Cs₃K₂AgSb₂ (R-3m, no. 166) by OFR2 → cell volume per atom 40.0 Å3/atom
Ag₂CdGeSeTe₃ (Cm, no. 8), -1% uniaxial deformation along [100] by SG4 → wavenumber of the lowest-lying optical phonon at the Brillouin zone centre (negative if imaginary) 22.42 cm^-1
cotunnite (PbCl2) (Pnma) by DD-RSH-CAM → computed lowest direct band-gap energy E_dir 5.589 eV; vs experiment: band gap = 4.86 eV (orthorhombic, 5 K, from n=1 and n=2 excitons, assumed hydrogenic, exciton series)
AgGa2S3I (Cm) by HSE06 → wavenumber of the lowest-lying optical phonon at the Brillouin zone centre (negative if imaginary) 28.01 cm^-1
LiAlSiO₄ (I-4, no. 82) by PET-MAD-S 1.6 (machine-learned potential) → wavenumber of the lowest-lying optical phonon at the Brillouin zone centre (negative if imaginary) 235.1 cm^-1, orientation-averaged phonon thermal conductivity at 300 K 11.33 W m-1 K-1, κ_lat ⊥ c at 300 K 10.83 W m-1 K-1, lattice thermal conductivity in the c direction at 300 K 12.35 W m-1 K-1, mean phonon thermal conductivity κph at 300 K, excluding phonon-isotope scattering 11.44 W m-1 K-1
Ta₃Nb₂Au (P4/mmm, no. 123) by LDA+SOC → density of states within about 0.2 eV of the Fermi energy 0.952 states/eV per atom
Ba₂Al₃Ge (P-6m2, no. 187) by optB86b-vdW → density of states within about 0.2 eV of the Fermi energy 0.696 states/eV per atom
VIr3 (P63/mmc) by LDA → density of states within about 0.2 eV of the Fermi energy 0.401 states/eV per atom
ordered Mo₀.₂₅W₀.₇₅Te₂ (P-6m2, no. 187) by HSE06 → computed lowest direct band-gap energy E_dir 1.435 eV
CsRb3TeHI (Imm2), +1.5% shear strain between [100] and [010] by PBEsol+D3 → strain-induced change in total energy 0.188 meV per atom, shearing stress (τ) 0.100 GPa
BaIrNiCu (R3m, no. 160), (0001) in-plane biaxial strain of +0.8% by HSE06 (remark: doubtful) → mean magnitude of the group velocity on the Fermi surface 5.403 10⁵ m/s
LaMnGa (P4/nmm, no. 129) by PBEsol (remark: not the ground state) → density of states within about 0.2 eV of the Fermi energy 0.919 states/eV per atom, spin polarization P close to the Fermi level -40.76 %, Voigt–Reuss–Hill shear modulus 20.46 GPa, isotropic Young's modulus in the Voigt–Reuss–Hill (VRH) scheme 55.25 GPa, stiffness matrix element C11 103.8 GPa, stiffness matrix element C12 40.21 GPa
MgO, +2.25% strain along [111], no Poisson relaxation by HSE06+BSE → RI at 589 nm (incl. excitons) 1.858; vs experiment: unstrained MgO (Fm-3m): refractive index = 1.7 (infrared material)
α-PbO, (110) in-plane biaxial strain of -1.5% by HSE06 → computed lowest direct band-gap energy E_dir 3.244 eV; vs experiment: unstrained PbO (P4/nmm): smallest direct gap = 2.84 eV (300 K, optical absorption)
TiTaVC₂ (C2, no. 5) by rMS-RPBEl → cell volume per atom 12.1 Å3/atom
BAl₃N₃P (Amm2, no. 38) by vdW-DF2 → computed Eg 1.45 eV
Zr2PdAl3 (R-3m) by PBEsol (remark: without LO-TO splitting) → highest optical phonon frequency at Γ 454 cm^-1
ZrSnS₂Te₂ (P3m1, no. 156) by rVV10 → cell volume per atom 28.0 Å3/atom
A-type Y₂O₃, (0001) in-plane biaxial strain of +1.6% by PET-MAD-S 1.6 (machine-learned potential) → strain-induced change in total energy 6.166 meV per atom, mean biaxial stress (tension positive) 4.401 GPa
TiVN (P4/mmm, no. 123) by r2SCAN → E_form -1.20 eV/atom
Ca2AlSi3 (Imm2) by BEEF-vdW → E_form -0.34 eV/atom
MgCd2AsClI2 (Pm) by PBEsol (remark: doubtful) → static εr 8.6
Ag₈TeF₆ (R-3, no. 148) by PBEsol → computed Eg 0.00 eV
Cd₂SnPbPSb₃ (P1, no. 1) by PBEsol → wavenumber of the lowest-lying optical phonon at the Brillouin zone centre (negative if imaginary) 31.10 cm^-1
chalcopyrite Ga₀.₅Al₀.₅As by PBEsol → wavenumber of the lowest-lying optical phonon at the Brillouin zone centre (negative if imaginary) 79.22 cm^-1, orientation-averaged phonon thermal conductivity at 300 K 33.25 W m-1 K-1, κ_lat ⊥ c at 300 K 33.47 W m-1 K-1, lattice thermal conductivity in the c direction at 300 K 32.80 W m-1 K-1, mean phonon thermal conductivity κph at 300 K, excluding phonon-isotope scattering 33.58 W m-1 K-1; vs experiment: Ga0.5Al0.5As (alloy, F-43m): thermal conductivity = 11 W/(m K) (alloy)
Na₂GeTeO₆ (R-3, no. 148) by HSE06 → computed lowest direct band-gap energy E_dir 2.568 eV
HfV₂Rh₉ (P-3m1, no. 164), (0001) in-plane biaxial strain of -0.8% by MACE-MPA-0 (machine-learned potential) → wavenumber of the lowest-lying optical phonon at the Brillouin zone centre (negative if imaginary) 84.05 cm^-1
Zr6CB5 (P4/mmm), on the lattice of Zr6CN5 by PBEsol → intrinsic resistivity at 300 K 8.0 μΩ cm
Na₂MnSnS₄ (I-4, no. 82) by PBEsol (remark: doubtful: it relaxed to a cell whose proportions differ from the given one's by over 8%) → cell volume per atom 24.7 Å3/atom
SnSi₃CGe₃ (P3m1, no. 156) by SevenNet-0 (machine-learned potential) → stiffness matrix element C44 31.93 GPa, isotropic Poisson ratio (VRH) 0.319, Vickers hardness (empirical model) 4.873 GPa, speed of sound (longitudinal, polycrystalline) 5.248 km/s, vt (polycrystal) 2.706 km/s, Debye temperature from elastic constants 330.2 K
Cs2HgBr3Cl (Cm) by PBEsol (remark: doubtful: it relaxed to a cell whose proportions differ from the given one's by over 8%) → harmonic mean of the directional hole effective masses 2.280 mₑ
SnCSi (P-3m1, no. 164) by HSE06 → bulk modulus 116 GPa